{"formula": "cadmium oxide", "sg": "No. 225", "xc": "HSE03", "calculated Eg [eV]": 0.68, "expt.": "optical gap = 2.1 eV (mostly optical values, may exceed electronic gap)"}
{"formula": "rock-salt tin selenide(001) slab", "case": "12.0 Å thin film", "xc": "RPBE", "CBM depth below vacuum [eV]": 3.42, "expt.": "SnSe (orthorhombic (GeS-type, Pnma)): electron affinity = 4.03 eV ((100) face, photoemission plus optical absorption)"}
{"formula": "Ti2CSi", "sg": "Pmc21", "case": "(010) surface, 4.7 Å film", "xc": "DFT (PBEsol)", "density of states within about 0.2 eV of the Fermi energy [states/eV per atom]": 0.880}
{"formula": "half-Heusler SnAuY(110) slab", "sg": "No. 216", "case": "4.7 Å thin film", "xc": "DFT (PBE)", "ionization potential (IP) [eV]": 3.88}
{"formula": "CSi3", "sg": "P21/m", "xc": "DFT (PBEsol)", "average distance from C to its 4 nearest neighbors [Å]": 1.949}
{"formula": "TaVO5", "sg": "P21/m", "case": "(010) surface, 3.7 Å film", "xc": "DFT (PBEsol)", "ionization potential (IP) [eV]": 6.90}
{"formula": "fcc magnesium", "xc": "PET-MAD-S 1.6 (machine-learned potential)", "average volume per atom [Å³ per atom]": 22.9, "expt.": "Mg (P63/mmc): volume = 23.79 Å³/atom (diffraction)"}
{"formula": "ordered LaCl1.5Br1.5", "sg": "No. 6", "case": "Se at the Cl position (next to 4 Br, 4 Cl and 3 La), x_Se = 8.33%", "xc": "DFT (PBEsol)", "total magnetic moment per cell [μB]": 1, "largest local spin magnetic moment μ_spin [μB]": 0.450}